Calculated properties

1. Li4Ti9O20 (I41/a): r2SCAN+U density 3.53 g/cm³, energy above competing phases 43 meV/atom
2. Nb4GaC2 (P6_3/mmc, no. 194): r2SCAN formation energy -0.61 eV/atom
3. CdAsP (I212121): r2SCAN shear modulus 25 GPa, Young's modulus 64 GPa
4. AgCuZnGeTe4 (I-4): r2SCAN+rVV10 density 6.00 g/cm³, energy above competing phases 25 meV/atom, cohesive energy 3.06 eV/atom
5. Ba3CrO6 (Cmc21), (010) surface, no spin: r2SCAN surface energy 0.32 J/m2
6. CaCu3Ge4O12 (Im-3, no. 204): r2SCAN+U formation energy -1.74 eV/atom
7. Cu2Mn3O8 (C2/m): HSE06 largest atomic moment 2.59 μB, magnetisation 0.62 T, lead of parallel spins over the best other order -23 meV per magnetic atom
8. La3FeInS7 (P6_3, no. 173): r2SCAN (remark: the magnetic order is undecided) magnetic moment 0.00 μB/atom
9. CuGa3As2Te2 (P-4m2, no. 115): HSE06+D3 calculated least direct gap 1.08 eV, calculated band gap with spin-orbit coupling 0.91 eV, density 5.84 g/cm³, energy above competing phases 16 meV/atom
10. MnAu (P4/mmm, no. 123): r2SCAN formation energy -0.34 eV/atom
11. Ba3Al3N5 (P-1, no. 2): GW (G0W0@HSE06) calculated band gap 3.37 eV
12. FeCrTeO6 (P4_2nm, no. 102): r2SCAN density 5.79 g/cm³, energy above competing phases 0 meV/atom, cohesive energy 4.70 eV/atom
13. aragonite-type lanthanum borate (101): r2SCAN surface energy 0.82 J/m2
14. Mg3(BO3)(OH)2F (Pm): HSE06 calculated band gap 5.81 eV
15. Fe5Co4Ge (C2/m, no. 12): r2SCAN formation energy -0.18 eV/atom
16. Sb3Se4 (C2/m, no. 12): vdW-DF-cx formation energy -0.18 eV/atom
17. BiScSe3 (Pnma, no. 62): HSE06 calculated least direct gap 1.77 eV, calculated band gap with spin-orbit coupling 1.25 eV
18. Li2CeN2 (P-3m1): r2SCANh volume 11.9 Å³/atom
19. MgGa2GeN4 (Pmn2_1, no. 31): HSE06 calculated least direct gap 3.63 eV, calculated band gap with spin-orbit coupling 3.63 eV
20. HT-lithium cobalt oxide, NM calculation: r2SCAN shear modulus 103 GPa, Young's modulus 255 GPa [observed: LiCoO2 (R-3m): shear modulus = 80 GPa (pulse-echo ultrasound), Young's modulus = 191 GPa (nanoindentation)]
21. Co3Ni (Pm-3m, no. 221): r2SCAN+rVV10 formation energy -0.01 eV/atom
22. Li2SrSiSe4 (I-42m, no. 121): r2SCAN shear modulus 22 GPa, Young's modulus 55 GPa
23. zinc silicate (Zn2SiO4) (R-3, no. 148), NM calculation: r2SCAN formation energy -2.26 eV/atom [observed: Zn2SiO4 (R-3): formation enthalpy = -391.3 kcal/mol (298 K)]
24. TaFeGe (Pnma, no. 62): r2SCAN volume 14.5 Å³/atom